As measured, Si0.5Ge0.5 (alloy, amorphous) has an optical gap of 1.43 eV (film, hydrogenated a-Si,Ge:H, about 50 at.% Ge, magnetron sputtered, Tauc plot). According to WC, zinc-blende SiGe [F-43m] (-2.25% biaxial strain in the (001) plane, other dimensions held) has a theoretical band gap of 0.28 eV.

At the PBE level, orthorhombic TiFe2O5 [Cmc21] shows a directionally averaged hole effective mass (harmonic mean) of 1.418 m_0 and a maximum local spin moment of 3.870 μB.

According to CHGNet 0.3.0 (machine-learned potential), rhombohedral Al2NP [R3m] (+1.5% biaxial strain in the (0001) plane, other dimensions held) (remark: doubtful: it relaxed to a cell whose proportions differ from the given one's by over 8%; without LO-TO splitting) has a highest-frequency Γ mode without LO–TO splitting of 449 1/cm.

At the PBEsol level, monoclinic Sn2NiCoPd2Si2 [Pm] shows a D(E) averaged from about 0.2 eV below to about 0.2 eV above E_F of 0.285 states/eV per atom.

According to r2SCAN, orthorhombic Mn2Rb3O4 [Cmcm] has a maximum local spin moment of 3.450 μB.

According to PBEsol, CaPd5 [P6/mmm] has an incompressibility of 138 GPa.

As measured, unstrained TeO2 (P41212) has a volume of 14.70 Å³/atom (diffraction). According to PET-OMAD-S (machine-learned potential), alpha-TeO2 [P41212] (+3% biaxial strain in the (100) plane) has a volume of 14.8 Å³/atom.

According to PBE+D3(BJ), monoclinic Ga6Al2Te3Se3S2 [Pm] (at 4.5 GPa) has a theoretical minimum direct energy gap of 0.613 eV.